DFT results

Compound  Space group  experiment  Method  Result
CrThO4(IO3)2  P212121  -  DFT (r2SCAN)  computed least direct gap 2.98 eV; computed band gap with spin-orbit coupling 2.93 eV
monoclinic thallium plutonium chloride TlPuCl5  #15  -  hybrid DFT (HSE06)  computed least direct gap 2.23 eV
monoclinic C2 Cs2 Hg1 O6  #12  -  hybrid DFT (HSE06)  computed least direct gap 2.59 eV; computed band gap with spin-orbit coupling 2.53 eV; computed least direct gap with spin-orbit coupling 2.57 eV
Cs2Mn(SeO4)2·6H2O  P21/c  -  hybrid DFT (HSE06)  computed least direct gap 4.37 eV
rhombohedral As4 Cd1 In4 Se1  #160  -  GW (G0W0 from HSE06)  computed least direct gap 0.51 eV; quasiparticle weight at valence top 0.74; quasiparticle weight at conduction bottom 0.76; computed band gap with spin-orbit coupling 0.41 eV; computed least direct gap with spin-orbit coupling 0.41 eV
orthorhombic Br1 Cu1 P4 S3  #64  -  r²SCAN+rVV10  computed least direct gap 1.84 eV
Ba4TeSeS2  P2/m  -  hybrid DFT (HSE06)  computed least direct gap 2.53 eV; computed band gap with spin-orbit coupling 2.35 eV; computed least direct gap with spin-orbit coupling 2.35 eV
monoclinic H1 I1 Na2 O1  #11  -  hybrid DFT (HSE06)  computed least direct gap 3.87 eV; computed band gap with spin-orbit coupling 3.76 eV; computed least direct gap with spin-orbit coupling 3.76 eV
CuAu-type copper indium selenide  -  CuInSe2 (chalcopyrite, I-42d): band gap = 1.05 eV (direct), band gap = 1.04 eV (single crystal, 300 K, spectroscopic ellipsometry)  hybrid DFT (HSE06)  computed least direct gap 0.71 eV; computed band gap with spin-orbit coupling 0.63 eV; computed least direct gap with spin-orbit coupling 0.63 eV
hexagonal As4 At1 K1 O6  #191  -  hybrid DFT (HSE06)  computed least direct gap 3.75 eV; computed band gap with spin-orbit coupling 3.04 eV; computed least direct gap with spin-orbit coupling 3.47 eV
monoclinic C7H8ClN3O4  #9  -  hybrid DFT (HSE06)  computed least direct gap 3.10 eV; computed band gap with spin-orbit coupling 3.10 eV
Cs2Sr(CO3)2  R-3m  -  hybrid DFT (HSE06)  computed least direct gap 6.13 eV; computed band gap with spin-orbit coupling 6.13 eV
monoclinic barium lanthanum niobium oxide Ba2LaNbO6  #12  -  hybrid DFT (HSE06)  computed least direct gap 4.67 eV; computed band gap with spin-orbit coupling 4.57 eV
CsTi2Cl7  P21/m  -  hybrid DFT (HSE06)  computed least direct gap 2.81 eV
monoclinic P2 Pt1 S6  #5  -  hybrid DFT (HSE06)  computed least direct gap 2.14 eV; computed band gap with spin-orbit coupling 1.86 eV; computed least direct gap with spin-orbit coupling 2.15 eV
trigonal sodium magnesium scandium bromide NaMgScBr6  #163  -  hybrid DFT (HSE06)  computed least direct gap 4.56 eV; computed band gap with spin-orbit coupling 4.40 eV; computed least direct gap with spin-orbit coupling 4.42 eV